formula	space group	case	experiment	theory	remark	mean atomic volume [Å^3/atom]
FeAuNi2	Pmma	-	-	PET-OMat-S (machine-learned potential)	-	13.0
Ti2PdAg	Pmm2	-	-	MACE-MPA-0 (machine-learned potential)	-	16.3
NaRhPtBi	F-43m	-	-	PBEsol	-	17.7
Tl3AsSe2S	Cm	+1.6% uniaxial strain along [001]	-	PET-OMAD-S (machine-learned potential)	-	27.2
Pt5InP	P4/mmm	-	-	PBE	-	16.1
BaCaSn2O6	P4/mmm	-	-	PET-OMat-S (machine-learned potential)	-	14.1
lanthanum lutetium oxide (LaLuO3)	P3m1	-	-	WC	-	14.3
ordered Ge0.6Si0.4	R-3m	-	-	PET-OMAD-S (machine-learned potential)	-	21.5
Cs	Fm-3m	-	Cs (Im-3m): volume 110.45 Å³/atom (5 K, diffraction)	MS2	-	121.1
rhombohedral barium titanium oxide	-	uniaxial [0001] strain of -1%	unstrained BaTiO3 (R3m): volume 12.83 Å³/atom (diffraction)	MACE-MPA-0 (machine-learned potential)	-	13.4
Mg2HgZnO4	P4/mmm	-	-	PBEsol	-	11.2
Pt7NiGe3Si5	Pm	+1.2% (001) biaxial strain	-	MACE-MPA-0 (machine-learned potential)	-	15.6
NbV2O6	P-3m1	-	-	MACE-MPA-0 (machine-learned potential)	-	10.0
SrAl2ZrO6	Imm2	under 6 GPa pressure	-	PBE	-	10.3
CuFeOS	P4/nmm	-	volume 15.78 Å³/atom (296 K, diffraction)	rev-vdW-DF2	-	13.9
Ti6InPb	P-6m2	-3% (11-20) biaxial strain	-	PET-OMAD-S (machine-learned potential)	-	17.5
ZrVC2	R-3m	uniaxial [11-20] strain of -3.6%	-	LDA	-	10.3
NbTi3O8	P2/m	-	-	PBEsol	-	10.7
NbW	I4_1/amd	-3% (110) biaxial strain	-	PBE	-	16.5
ordered NaIn0.5Ga0.5	F-43m	-	-	PBE	-	23.9
In6SbAs5	P3m1	-3% uniaxial strain along [0001]	-	PBE+D3(BJ)	-	29.4
YbReMnSb2	P3m1	at 1 GPa	-	MS2	doubtful	22.0
In3ScO6	R3	-	-	PBEsol	-	12.5
Sn2GeSi	P3m1	-0.75% biaxial strain in the (0001) plane	-	LAK	-	29.1
PdSi	Pm-3m	-	PdSi (Pnma): volume 14.65 Å³/atom (diffraction)	LDA	-	13.6
15R-zinc(II) sulfide	-	under 3 GPa pressure	ZnS (15-layer polytype, R3m) at ambient pressure: volume 19.85 Å³/atom (diffraction)	PBEsol	-	18.5
PbSiAs2	P3m1	-	-	PBE+D3(BJ)	-	28.3
Li4NiPdAs4	C2/m	+1% (001) biaxial strain	-	PET-OMAD-S (machine-learned potential)	-	17.4
FeCoNb2O8	Cm	-	-	PBE+U	-	11.5
silver cobalt oxide (AgCoO2)	R-3m	uniaxial [0001] strain of +0.75%	-	PBEsol	-	10.7
ferrous sulfide (FeS)	P4/nmm	-	volume 16.98 Å³/atom (diffraction)	LDA	-	15.0
strontia (SrO)	P4/nmm	-	SrO (Fm-3m): volume 17.01 Å³/atom (diffraction)	r2SCAN+rVV10	-	16.3